First-principles data

formula & space group & case & method & remark & result & lab value \\
\hline
Nb3MoRu5Co3 & Pmm2 & +2% uniaxial strain along [001] & revTPSS & - & mean atomic volume 14 A^3/atom & - \\
ordered Cd₀.₅Zn₀.₅Te & No. 156 & - & DFT (PBE) & - & bulk elastic modulus 38 GPa & - \\
Nb4AlC3 & P63/mmc & -0.75% biaxial strain in the (11-20) plane & DFT (r2SCAN) & - & (11-20) out-of-plane strain 0.455 % & - \\
NbAlN₂ & No. 164 & +2.4% equibiaxial strain in (0001), other strain components zero & DFT (PBE) & - & lowest zone-centre optic mode frequency (negative when imaginary) 177.5 1/cm & - \\
BaMnO₃ (barium manganite) & No. 160 & - & DFT (r2SCAN) & - & hole conductivity effective mass (directional harmonic mean) 2.875 m0; largest atomic spin magnetic moment 2.739 μB & BaMnO3 (P63/mmc): ordered moment 1.31 μB (for Mn, 1.7 K, neutron powder diffraction) \\
rhombohedral Cr2Se3 & R-3 & -1.2% biaxial strain in the (0001) plane & DFT (PBE) & - & largest atomic spin magnetic moment 2.897 μB; strain energy per atom 2.458 meV/atom; average in-plane stress (tensile positive) -1.394 GPa & unstrained Cr2Se3 (R-3): ordered moment 2.6 μB (for Cr, 6.5 K, quoted from the magnetic structure study of Adachi et al.) \\
Ti₂V₂CN & No. 12 & (001) plane strained biaxially by +1% & DFT (r2SCAN) & - & maximum first-shell bond length around nitrogen 2.079 Å; (001) out-of-plane strain -0.595 % & - \\
SrCeO₃ (strontium cerate) & No. 156 & (0001) plane strained biaxially by -1.5% & DFT (PBE) & - & unit-cell edge length a 3.804 Å; c-axis length 6.178 Å; ρ 5.915 g/cm^3; average nearest-neighbor distance 2.302 Å; shortest bond length from Ce to its first coordination sphere 2.163 Å; maximum first-shell bond length around cerium 2.547 Å & unstrained SrCeO3 (perovskite, Pnma): density 5.854 g/cm³ (from unit-cell volume) \\
L12 AuCu3 & Pm-3m & - & DFT (PBE) & - & bulk elastic modulus 141 GPa & bulk modulus 152 GPa \\
ordered MgS₀.₅Se₀.₅ & No. 156 & - & DFT (PBE) & - & static dielectric constant 7 & - \\
BaAl₂B₂O₇ & No. 155 & (0001) plane strained biaxially by +3% & DFT (PBEsol) & without LO-TO splitting & maximum zone-center phonon frequency (no LO-TO splitting) 1236 1/cm & - \\
rock-salt niobium nitride & - & at p = 7.5 GPa & WC & doubtful & DOS near E_F (about ±0.2 eV) 0.439 states/eV per atom & - \\
SnSi4C5 & R3m & - & hybrid DFT (HSE06) & - & calculated E_g^dir 3.387 eV & - \\
LiPN2 & I-42d & -1% biaxial strain in the (001) plane & DFT (PBE) & - & calculated E_g^dir 4.627 eV & - \\
Ba₂TiZrO₆ & No. 225 & - & DFT (PBE) & - & calculated energy band gap 2.4 eV & Ba2TiZrO6 (alloy, Pm-3m): band gap 3.3 eV (diffuse reflectance) \\
ordered Ga₀.₅Al₀.₅N & No. 156 & uniaxially strained by +0.75% along [0001] & DFT (PBE) & - & calculated energy band gap 2.5 eV & - \\
rutile titanium dioxide & No. 136 & - & DFT (PBE) & - & hole conductivity effective mass (directional harmonic mean) 3.310 m0 & TiO2 (anatase, I41/amd): hole mass 0.8 m_e \\
α-zirconium & No. 194 & - & DFT (LDA) & - & unit-cell edge length a 3.139 Å; c-axis length 5.075 Å; ρ 6.994 g/cm^3; average nearest-neighbor distance 3.118 Å & a = 3.23, c = 5.133 Å (hcp, 298 K), density 6.52 g/cm³ (α, hcp, 293 K) \\
BiI3 & - & sheet & DFT (LDA) & - & ionization potential (IP) 6.6 eV & - \\
ordered TiS₁.₅Se₀.₅ & No. 156 & - & DFT (r2SCAN) & doubtful: it includes the strain energy of another functional's geometry & formation energy per atom -1.4 eV atom⁻¹ & - \\
SnMoO₅ & No. 11 & (001) plane strained biaxially by +1.6% & rev-vdW-DF2 & - & mean atomic volume 13 A^3/atom & - \\
SnSi3C2Ge2 & Pmm2 & - & DFT (LDA) & - & calculated energy band gap 0.0 eV & - \\
ErZn5 & P6/mmm & -0.5% uniaxial strain along [0001] & DFT (PBE) & doubtful: the cells may be in different spin or electronic states, so their differences needn't come from the stated change & mean atomic volume 17 A^3/atom & unstrained ErZn5 (P6/mmm): volume 17.54 Å³/atom (diffraction) \\
Pb₃CdS₄ & No. 166 & (0001) plane strained biaxially by +3% & r²SCAN+rVV10 & - & calculated E_g^dir 0.893 eV & - \\
ordered Ga₀.₇₅Al₀.₂₅N & No. 156 & uniaxially strained by +1% along [0001] & GW (G₀W₀@PBE) & - & calculated E_g^dir 3.249 eV & Ga0.75Al0.25N (alloy, P63mc): band gap 3.95 eV (film, 106 nm, 300 K, spectroscopic ellipsometry) \\
Ag₂NiSn & No. 129 & (001) plane strained biaxially by -4.5% & DFT (PBEsol) & - & unit-cell edge length a 4.001 Å; c-axis length 7.967 Å; ρ 10.23 g/cm^3; average nearest-neighbor distance 2.690 Å; shortest bond length from Ag to its first coordination sphere 2.732 Å; maximum first-shell bond length around silver 3.520 Å & - \\
Ru₂CoNiAl₄ & No. 65 & (001) plane strained biaxially by -1% & SCAN & - & DOS near E_F (about ±0.2 eV) 0.427 states/eV per atom & - \\
Os₂P₂NF & No. 7 & - & DFT (LDA) & - & ρ 10.40 g/cm^3; average nearest-neighbor distance 1.990 Å; unit-cell edge length a 5.331 Å; cell parameter along the b axis 5.464 Å; c-axis length 5.479 Å; conventional unit cell angle β 108.0 deg & - \\
Zr₂GeSiO₈ & No. 12 & - & DFT (LDA) & - & formation energy per atom -3.1 eV atom⁻¹ & - \\
HfZr3O8 & Amm2 & +1% biaxial strain in the (010) plane & DFT (PBE) & - & hole conductivity effective mass (directional harmonic mean) 1.226 m0 & - \\
AgCoAl3 & R3m & - & DFT (PBE) & - & total magnetic moment per atom 0.2 Bohr magnetons per atom & - \\
ReMn₅Pt₂ & No. 38 & uniaxially strained by -2.4% along [001] & SCAN & - & DOS near E_F (about ±0.2 eV) 0.474 states/eV per atom & - \\